{"compound": "Hg2Pt", "space_group": "P4/mmm", "method": "DFT (PBEsol)", "longitudinal speed of sound [km/s]": 3.16, "transverse speed of sound [km/s]": 1.45, "Debye temperature [K]": 170, "lab value": "Debye temperature = 167 K (tetragonal, from recoil-free fraction, two-phase HgPt + Hg2Pt sample, 199Hg Mössbauer spectroscopy)"}
{"compound": "AlGeNa", "space_group": "P4/nmm", "method": "optB88-vdW", "longitudinal speed of sound [km/s]": 4.56, "transverse speed of sound [km/s]": 2.60, "Debye temperature [K]": 308}
{"compound": "LiNbO3-type lithium tantalate", "method": "BEEF-vdW", "longitudinal speed of sound [km/s]": 5.63, "transverse speed of sound [km/s]": 3.33, "Debye temperature [K]": 496, "lab value": "longitudinal speed of sound = 6.19 km/s (acoustic velocity for backward Brillouin scattering), transverse speed of sound = 3.514 km/s (trigonal, 298 K, Hill average of measured adiabatic single-crystal elastic constants), Debye temperature = 527.6 K (trigonal, 298 K, from elastic constants, Hill average of single-crystal elastic constants)"}
{"compound": "hexagonal tungsten carbide", "space_group": "P-6m2", "method": "vdW-DF2", "longitudinal speed of sound [km/s]": 6.71, "transverse speed of sound [km/s]": 4.09, "Debye temperature [K]": 600, "lab value": "longitudinal speed of sound = 7.18 km/s (ceramic, 98.5% dense, sound velocity measurement), transverse speed of sound = 4.3 km/s (ceramic, hot-pressed, 2.8 wt% W2C, about 1% porosity), Debye temperature = 493 K (calorimetric)"}
{"compound": "cadmium tin phosphide chalcopyrite", "method": "r2SCAN+rVV10", "longitudinal speed of sound [km/s]": 4.75, "transverse speed of sound [km/s]": 2.54, "Debye temperature [K]": 285, "lab value": "Debye temperature = 264 K (chalcopyrite)"}
{"compound": "α-NbO2", "space_group": "I41/a", "method": "BEEF-vdW", "longitudinal speed of sound [km/s]": 7.35, "transverse speed of sound [km/s]": 3.77, "Debye temperature [K]": 546, "lab value": "longitudinal speed of sound = 7.877 km/s (tetragonal, 298 K, Hill average from single-crystal constants, ultrasonic pulse), transverse speed of sound = 4.041 km/s (tetragonal, 296 K, Hill average from single-crystal constants, ultrasonic pulse), Debye temperature = 591 K (single crystal, 295 K, from elastic constants, ultrasonic pulse transit times)"}
{"compound": "zinc blende boron phosphide", "method": "rev-vdW-DF2", "longitudinal speed of sound [km/s]": 11.3, "transverse speed of sound [km/s]": 7.39, "Debye temperature [K]": 1059, "lab value": "Debye temperature = 985 K"}
{"compound": "cubic Laves phase HfZn2", "method": "DFT (PBE)", "longitudinal speed of sound [km/s]": 4.29, "transverse speed of sound [km/s]": 2.40, "Debye temperature [K]": 312, "lab value": "Debye temperature = 289 K (cubic Laves phase, MgCu2 type, polycrystal, calorimetric, at 0 K, zero field)"}